compound  space group  system  method  remark  result  lab value
C2 Hf1 Si1 Ta2  P3m1  -  MACE-MPA-0 (machine-learned potential)  -  volume 13.4 Å³/atom  -
S2 Se1 Sn4 Te1  Pm  -0.5% biaxial strain in the (100) plane  GLLB-SC  -  hole mass (harmonic mean over directions) 0.387 m_e  -
Na2TaNbO6  P4/mmm  -  GGA-PBE  -  density 5.488 g/cm³; mean distance to the nearest neighbour 2.149 Å; lattice constant a 3.977 Å; lattice constant c 7.954 Å; mean distance from the Na site to its 12 nearest neighbours 2.812 Å  -
β-tin Si  I41/amd  +1.2% uniaxial strain along [110]  r²SCAN  -  lowest optical phonon at the zone centre (negative if imaginary) 125.5 cm⁻¹  -
brannerite-type ZnV2O6  C2/m  -1.2% uniaxial strain along [010]  GGA-PBEsol  -  volume 10.9 Å³/atom  unstrained ZnV2O6 (C2): volume = 11.07 Å³/atom (diffraction)
Pd1 Pt1 S1 Se3  P21  +1.5% uniaxial strain along [010]  HSE06@PBE  -  calculated band gap 0.81 eV  -
Al2 Ga5 In1 N8  Cm  -  GGA-PBE  -  calculated smallest direct gap 1.627 eV  -
Pb1 S3 Ti1  Pm-3m  -  WC  -  calculated band gap 0.00 eV  -
Ge1 N2 Sn1  R-3m  -  SevenNet-l3i5 (machine-learned potential)  -  volume 12.9 Å³/atom  -
In4 S1 Se3  R3m  at 2 GPa  r2SCAN+D3(BJ)  -  hole mass (harmonic mean over directions) 0.191 m_e  -
In2Ag4Cl5Br  P3m1  +1% biaxial strain in the (10-10) plane  SevenNet-0 (machine-learned potential)  -  energy relative to the unstrained cell 0.364 meV/atom; mean in-plane stress, positive in tension 0.188 GPa  -
ThCr2Si2-type BaPd2As2  -  -  GGA-PBEsol  -  density of states at the Fermi level 0.411 states/eV per atom  -
Ga2 In2 Sr1  Imm2  -1.6% biaxial strain in the (010) plane  GGA-PBE  -  lattice constant a 4.520 Å; lattice constant b 4.964 Å; lattice constant c 11.44 Å; density 5.907 g/cm³; mean distance to the nearest neighbour 2.858 Å; shortest distance from In to its first shell of neighbours 2.660 Å  -
In1 N4 Sc2 Y1  P4mm  -0.75% biaxial strain in the (001) plane  r²SCAN  -  lowest optical phonon at the zone centre (negative if imaginary) 113.8 cm⁻¹  -
Al8 B1 C5  R-3m  -1.6% uniaxial strain along [0001]  PET-OMat-S (machine-learned potential)  -  volume 11.9 Å³/atom  -
Ir1 Pt1  P-3m1  -  MACE-MPA-0 (machine-learned potential)  -  volume 15.1 Å³/atom  -
C2 Ge1 Si1  P3m1  -  GGA-PBE  -  calculated band gap 2.31 eV  -
columbite-type SnO2  -  -  vdW-DF  -  volume 13.1 Å³/atom  SnO2 (P42/mnm): volume = 11.91 Å³/atom (diffraction)
Ge1 O4 Si1  Cmmm  -2.4% uniaxial strain along [100]  GW (G0W0@PBE)  -  calculated smallest direct gap 5.216 eV  -
Cl3 Fe1 Rb1  P63/mmc  +2% biaxial strain in the (0001) plane  LDA  -  net moment 0.80 μB/atom  -
Fe3 Ni2  P4/mmm  -1.2% biaxial strain in the (001) plane  PET-OMat-S (machine-learned potential)  -  volume 11.2 Å³/atom  -
Cd1 Mg2 O4 Zn1  P-4m2  -1% uniaxial strain along [110]  PET-OMat-S (machine-learned potential)  -  energy relative to the unstrained cell 0.215 meV/atom; uniaxial stress, positive in tension -0.541 GPa  -
Hg1 Mg3 S2 Se2  Cm  -  LDA  doubtful  hole mass (harmonic mean over directions) 0.698 m_e  -
As1 Ba1 Mn1 P1  I4/mmm  -  TPSS  -  largest spin moment on one atom 3.060 μB  -
Mg2 Ni1 O10 Zn7  Cm  -  PBE+U  -  volume 12.3 Å³/atom  -
As2 B5 P3  R3m  -  GFN1-xTB (tight binding)  -  mean electron mass 0.45 m_e  -
Mg6 S7 Zn1  R-3m  +2% uniaxial strain along [0001]  r2SCAN+D3(BJ)  -  mean electron mass 0.44 m_e  -
I1 N1 Pb2  R-3m  -  GGA-PBEsol  -  lowest optical phonon at the zone centre (negative if imaginary) 41.79 cm⁻¹  -
hcp Au  -  +0.8% biaxial strain in the (11-20) plane  LDA  -  calculated band gap 0.00 eV  unstrained Au (phase not stated): band gap = 0 eV (a metal, no gap)
Al3 In1  I4/mmm  +2% biaxial strain in the (001) plane  GGA-PBEsol  doubtful: the k-mesh, or the interpolation on it, may be too coarse  energy relative to the unstrained cell 2.565 meV/atom; mean in-plane stress, positive in tension 1.137 GPa  -
RbCuTiN2  P-4m2  +1.5% uniaxial strain along [100]  r²SCAN  -  volume 16.8 Å³/atom  -
Ag1 Au2 Pt1  P2/m  -  MACE-MPA-0 (machine-learned potential)  -  bulk modulus 142 GPa  -